First-principles data

Compound, Space group, Case, Theory, Remark, Result, experimental value
rhombohedral Bi2Sb2SeTe5, R3m, "Pb(Bi) defect (site 1 of 2), 25% Pb doping", PBE+D3(BJ), -, unit-cell parameter a 4.268 Å; lattice constant c 59.37 Å; average nearest-neighbor distance at the 6-coordinate dopant site 3.171 Å; per-atom volume change ΔV/V_0 -0.948 %, -
(11-20)-oriented rhombohedral ordered ZnSe0.5Te0.5 surface, R3m, 4.1 Å thick, HSE06, -, electron affinity χ 2.8 eV, -
n = 3 Ruddlesden–Popper Sr4Ti3O10, -, -, PBEsol, -, unit-cell parameter a 3.890 Å; lattice constant c 27.99 Å, "a = 3.9, c = 28.1 Å (Ruddlesden-Popper)"
orthorhombic tin silicide (SnSi2), Imm2, "(010) surface, 6.1 Å slab, dangling bonds saturated with H", PBEsol, -, ionization energy 4.8 eV, -
LaTi2BiO6, R32, "Cl substituting for O (3-fold site), 1 in 18", MACE-MPA-0 (machine-learned potential), -, ΔE_sub 3.3 eV, -
HfZrTi2O8, I-4, "neutral Cu interstitial, 24-atom cell", HSE06, doubtful, net magnetic moment of the simulation cell (spin only) 0.998 Bohr magnetons; largest local magnetic moment (spin contribution) 0.813 Bohr magnetons, -
(100)-oriented orthorhombic TiGeO4 surface, Cmmm, 9.6 Å thick, r2SCAN, -, calculated energy band gap 1.5 eV, -
fluorite-type CoSi2, -, -, r2SCAN, -, unit-cell parameter a 5.313 Å; density 5.097 g/cm3; mean distance to the closest neighbouring atom 2.301 Å; shortest interatomic distance 2.301 Å, "a = 5.364 Å (cubic), density 4.95 g/cm³ (cubic)"
(110)-oriented orthorhombic HfGeTe4 surface, Cmc21, 7.7 Å thick, PET-MAD-S 1.6 (machine-learned potential), -, surface energy σ 0.6 J m⁻², -
orthorhombic magnesium iron fluoride (MgFeF4), Cmmm, "(010) surface, 10.2 Å thick", PBEsol, -, magnetic moment 0.7 μB per atom, -
trigonal nickel cobalt germanide (NiCo2Ge2), P3m1, "(11-20) surface, 5.7 Å thick", PW91, -, density of states within about 0.2 eV of the Fermi energy 1.080 states/eV per atom, -
(11-20)-oriented trigonal Ga2AlAsSb2 surface, P3m1, 6.4 Å thick, SCAN, doubtful: it includes the strain energy of another functional's geometry, surface energy σ 0.6 J m⁻², -
orthorhombic ordered Ge0.25Si0.75, Pmma, "neutral Va(Ge) defect, 32-atom supercell", r2SCAN, -, mean outward NN displacement Δr around the defect -0.104 Å; largest host-atom relaxation distance 0.367 Å, -
monoclinic Al6As3SbP2, Cm, "neutral Sb(Al) defect (site 2 of 4), 36-atom supercell", PBEsol, -, mean outward NN displacement Δr around the defect 0.178 Å; largest host-atom relaxation distance 0.350 Å, -
monoclinic hafnium zirconium titanium silicide (HfZr2TiSi4), Pm, -, PBE, -, unit-cell parameter a 6.892 Å; lattice constant b 3.763 Å; lattice constant c 10.45 Å; density 6.386 g/cm3; mean distance to the closest neighbouring atom 2.573 Å; angle between the a and c axes of the conventional cell 90.47 degrees, -
cubic Ni, Fm-3m, -, LDA, -, density of states within about 0.4 eV of the Fermi energy 1.591 states/eV per atom; spin polarization near E_F -68.15 %; largest local magnetic moment (spin contribution) 0.668 Bohr magnetons, "ordered moment 0.6 μB (for Ni, reduced to saturation at 0 K)"